With DFT-HSE06, we obtain for YScTi$_2$V$_2$Ir$_4$ (C222) (-4.5% biaxial strain in the (001) plane) an atomic volume of 17.3 Å3/atom.
Calculations on La$_4$In$_5$O$_{13}$ (Pbam) with DFT-PBEsol yield an atomic volume of 14.0 Å3/atom.
With PBEsol+D3, we obtain for Kr (Fm-3m) (at 6 GPa) an atomic volume of 29.2 Å3/atom.
Calculations on Co$_7$MnNi$_2$ (P3m1) with DFT-r2SCAN yield an atomic volume of 11.0 Å3/atom.
Calculations on Cr2Ir (Fd-3m) (+0.5% biaxial strain in the (001) plane) with TM yield an atomic volume of 12.1 Å3/atom.
Calculations on CeN (Fm$\bar{3}$m) (-0.5% biaxial strain in the (111) plane) with MACE-MPA-0 (machine-learned potential) yield an atomic volume of 16.0 Å3/atom. Experimentally, unstrained CeN (Fm-3m) has a volume of 15.73 Å³/atom (diffraction).
With SevenNet-0 (machine-learned potential), we obtain for Ta5Nb3Mn4In4 (I4mm) (at 7.5 GPa) (remark: doubtful: it relaxed to a cell whose proportions differ from the given one's by over 8%) an atomic volume of 16.4 Å3/atom.
With DFT-r2SCAN, we obtain for ScCr2AlO6 (R3) (+0.8% uniaxial strain along [0001]) an atomic volume of 9.9 Å3/atom.
With DFT (LDA), we obtain for KNaZnCdBiSb (P3m1) an atomic volume of 27.3 Å3/atom.
With Tersoff (force field), we obtain for SiGe (P$\bar{6}$m2) (+0.75% biaxial strain in the (10-10) plane) an atomic volume of 21.5 Å3/atom.
With DFT-HSE06, we obtain for AgAlO$_2$ (Pna2$_1$) an atomic volume of 12.8 Å3/atom. As measured, AgAlO2 (Pna21) has a volume of 12.73 Å³/atom (diffraction).
With DFT-HSE06, we obtain for PdCo$_3$Au$_3$In$_5$ (P3m1) an atomic volume of 19.9 Å3/atom.